When tetragonal SrHfO<sub>3</sub> is calculated with DD-r2SCANH with spin-orbit coupling, the excess of the least direct gap over the band gap by DD-r2SCANH is 0.00 eV.
We ran r2SCAN on Ca<sub>2</sub>Pd<sub>3</sub>Sb<sub>4</sub> (space group I4/mmm) and found that its calculated band gap is 0.00 eV.
When tetragonal TlSe (space group I4/mcm) is calculated with evGW0, the calculated band gap is 0.83 eV. Experiment gives it a band gap of 0.74 eV (298 K).
When Ba<sub>7</sub>Al<sub>13</sub> (space group P-3m1) is calculated with r2SCAN, the volume is 27.3 Å³/atom. Experimentally, Ba7Al13 (P-3m1) has a volume of 27.82 Å³/atom (293 K, diffraction).